Computed values

When TaN (Fm-3m) is measured, a = 4.344 Å (NaCl type). According to RPBE, cubic TaN has a lattice constant a of 4.438 Å.
At the revPBE level, tetragonal spinel Mn₂ZnO₄ (remark: the highest of several in any direction) shows a LO phonon at Γ of 658 cm⁻¹.
Measurements on Nd2Ti2O7 (P21) find a volume of 12.26 Å³/atom (293 K, diffraction). At the BLYP level, Nd2Ti2O7 (P21) shows a volume of 13.2 Å³/atom.
Experimentally, In6S7 (P21/m) has a = 9.088 Å (on the paper's own axes). At the BEEF-vdW level, In6S7 (P21/m) shows a lattice constant a of 9.329 Å, a lattice constant b of 3.972 Å, a lattice constant c of 17.724 Å and a cell angle β of 102.34 degrees.
At the DFT-PBEsol level, Mg₂GeSe₄ (Pnma, #62) shows a volume of 23.7 Å³/atom.
In the lab, LuLa3Se6 (Pnnm) shows a volume of 26.68 Å³/atom (193 K, diffraction). According to HSE06+D3, LuLa₃Se₆ (Pnnm, #58) has a volume of 25.9 Å³/atom.
When CaAl2Si2O7(OH)2·H2O (Cmcm) is measured, the formation enthalpy is -4858.5 kJ/mol for CaAl2Si2O8(H2O)2 (lawsonite). According to DFT-HSE06, CaAl2Si2O7(OH)2·H2O (Cmcm) has a formation energy of -2.46 eV/atom.
According to r2SCAN+D3, Na2IrO3 (C2/m) has a formation energy of -1.41 eV/atom.
At the PBE+D3 level, Co₃V (P6₃/mmc, #194) shows a spin moment of V of 0.00 μB and a spin moment of Co of 0.00 μB.
When NiSi (Pnma) is measured, a = 5.18, b = 3.34, c = 5.62 Å (diffraction, on the paper's own axes). At the revTPSS level, MnP-type NiSi (Pnma) shows a lattice constant a of 5.101 Å, a lattice constant b of 3.348 Å and a lattice constant c of 5.484 Å.
Measurements on Mo2Hf (Fd-3m) find a = 7.545 Å (diffraction). According to vdW-DF3-opt2, cubic Laves phase Mo₂Hf has a lattice constant a of 7.523 Å.
When InBiBa2S5 (Cmc21) is measured, the volume is 27.36 Å³/atom (293 K, diffraction). At the LAK level, InBiBa₂S₅ (Cmc2₁, #36) shows a volume of 28.9 Å³/atom.